| Compound | Space group | System | Method | Remark | Computed band gap [eV] | measured |
|---|---|---|---|---|---|---|
| BaYPd2Ga2 | P-3m1 | (11-20) slab, 9.0 Å slab | r²SCAN+SOC | - | 0.00 | - |
| BaEr2NiO5 | Immm | (100) surface, 3.7 Å film | PBEsol+DMFT | 4f levels left out | 3.31 | - |
| Zr3AuN | Pm-3m | - | r2SCAN | - | 0.00 | - |
| YSc2InN4 | Imma | (110) slab, 11.5 Å slab | HSE06 | - | 2.28 | - |
| RbCuH2 | Fd-3m | - | MN12-L | - | 2.31 | - |
| MgTi5N6 | C2/m | (010) slab, 4.5 Å slab | PBEsol | - | 0.00 | - |
| UIrAl | P-62m | (10-10) slab, 11.8 Å slab | r2SCAN | - | 0.00 | - |
| MgSe | Cm | - | HSE06 | - | 3.64 | MgSe (zinc blende, F-43m): band gap 4.05 eV (300 K) |
| Cs2CeI6 | Fm-3m | - | HSEsol | - | 1.86 | - |
| TaTiWMo5 | P4_2/mmc | - | PBEsol | - | 0.00 | - |
| VSCl | C2/m | - | r2SCAN | doubtful: the cells may be in different spin or electronic states, so their differences needn't come from the stated change | 0.00 | - |
| Al2GaP2As | Imm2 | - | PBEsol | - | 1.33 | - |
| RbLiPdF6 | P312 | (11-20) surface, 5.2 Å film | BEEF-vdW | - | 1.05 | - |
| BaIrO5 | P-1 | - | HSE12s | - | 0.00 | - |
| GaB4As4Sb | I-4 | - | B3LYP | - | 2.16 | - |
| Ag4Cu3 | C2/m | - | r²SCAN+SOC | - | 0.00 | - |
| Zr2Pt2GaBi | I-42d | - | DD-RSH-CAM | - | 1.09 | - |
| SrBiAs | Cmcm | (001) surface, 8.7 Å film | HSE06 | - | 0.00 | - |
| ZrTiZnGa | I-4m2 | (100) slab, 8.3 Å slab | HISS+SOC | - | 0.00 | - |
| SrHfIr2Al | I-4m2 | (100) slab, 4.2 Å slab | HSE06 | - | 0.00 | - |
| ZrTaC2 | - | slab model of the (010) surface, roughly 9 Å in thickness, outermost Ta sites occupied by Al | r2SCAN | - | 0.00 | - |
| Ca4In2O | I4_1/amd | (001) slab, 13.7 Å slab | HSE06 | - | 0.00 | - |
| TaNb2 | - | (001) film, about 10 Å thick, with V for the outermost Nb | SCAN+rVV10 | - | 0.00 | - |
| SrCrF6 | R-3m | (11-20) slab, 10.7 Å slab | r2SCAN | - | 0.18 | - |
| ZnCoTe2O6 | P2_1/c | - | PBE0 | - | 4.59 | - |
| Ir4CuAl5 | P4/mmm | - | HISS | - | 0.00 | - |
| SrNiSn2 | P2_1/m | - | HSE06 | - | 0.00 | - |
| Ti4H3F5 | P-43m | - | HSE06 | - | 0.00 | - |
| RuNi2Cu3 | Pm | - | HSE12s | - | 0.00 | - |
| NaTl2CrCl6 | P-3m1 | (11-20) slab, 6.9 Å slab | HSE06 | - | 3.95 | - |
| Mg2Cd3Se2Te3 | I-4m2 | (100) slab, 6.7 Å slab | r²SCAN+D4 | - | 2.04 | - |
| WP2 | Cmc21 | (100) surface, 4.7 Å film | HSE06 | - | 0.00 | bulk WP2 (Cmc21): band gap 0 eV (a metal, no gap) |